[r2SCAN meta-GGA] TiWCu intermetallic [P4/nmm], (110) in-plane biaxial strain of +2.4%: volume = 15.0 Å³ per atom
[HSE06 hybrid DFT] TiV₄W intermetallic [F-43m], (001) in-plane biaxial strain of +2%: volume = 14.3 Å³ per atom
[HSE06 hybrid DFT] hafnium niobium molybdenum nitride (HfNb₂Mo₃N₆) [P312]: volume = 10.4 Å³ per atom
[HSE06 hybrid DFT] Nb2Mo3 [C2/m]: volume = 16.2 Å³ per atom
[WC] Pt₃Ti₃Ge₂Si [I-4m2]: volume = 17.1 Å³ per atom
[r2SCAN+rVV10] hafnium tin selenide (HfSnSe) [P4/nmm]: volume = 21.5 Å³ per atom
[WC] BaPtGaSn₂ intermetallic [I4mm]: volume = 25.0 Å³ per atom
[BEEF-vdW] calcium copper silicide (CaCu₂Si) [R-3m]: volume = 18.4 Å³ per atom
[HSE06 hybrid DFT] lithium tantalum niobium oxide (Li₃Ta₂NbO₉) [Cmmm]: volume = 12.1 Å³ per atom
[PET-OMAD-S (machine-learned potential)] GaBP₂ [P-4m2], uniaxial strain ∥ [001]: -0.5%: volume = 15.4 Å³ per atom
[DFT (PBEsol)] lithium phosphide (Li₃P) [Pm-3n]: volume = 13.1 Å³ per atom; vs experimental value: Li3P (P63/mmc): volume 14.63 Å³/atom (167 K, diffraction)
[HSE06 hybrid DFT] niobium nickel aluminum germanide (Nb₂Ni₄Al₃Ge₃) [I4/mmm]: volume = 13.4 Å³ per atom
[SCAN+rVV10] wurtzite InP [P6₃mc], uniaxial strain ∥ [1-100]: +1.5%: volume = 25.5 Å³ per atom; vs experimental value: unstrained InP (F-43m): volume 25.41 Å³/atom (diffraction)
[r2SCAN meta-GGA] Lu2AuCuGe2 [P3m1]: volume = 18.8 Å³ per atom
[MACE-MPA-0 (machine-learned potential)] NbNi₃ intermetallic [P6₃/mmc]: volume = 12.4 Å³ per atom; vs experimental value: NbNi3 (Pmmn): volume 12.44 Å³/atom (diffraction)
[DFT (PBEsol)] Si₂CGe [P-4m2]: volume = 15.0 Å³ per atom
[DFT-LDA] zirconium gallium carbide (Zr₂GaC) [R-3m]: volume = 16.0 Å³ per atom
[MACE-MPA-0 (machine-learned potential)] BaRh₂Sn intermetallic [R-3m]: volume = 26.1 Å³ per atom
[TM] AlBN₂ [P3m1], pressure: 2 GPa: volume = 8.1 Å³ per atom
[r2SCAN+D3(BJ)+SOC] CaIn₃Al intermetallic [I4mm], pressure: 2 GPa: volume = 24.7 Å³ per atom
[r2SCAN meta-GGA] PoAlGaO₄ [I-4m2]: volume = 18.9 Å³ per atom
[HISS] GeSnSe₂ [C2/m]: volume = 24.7 Å³ per atom
[vdW-DF2] gold yttrium telluride (AuYTe₂) [R3m]: volume = 38.6 Å³ per atom
[PET-OMat-S (machine-learned potential)] Al₂Ga₂N₃As [Cm]: volume = 13.9 Å³ per atom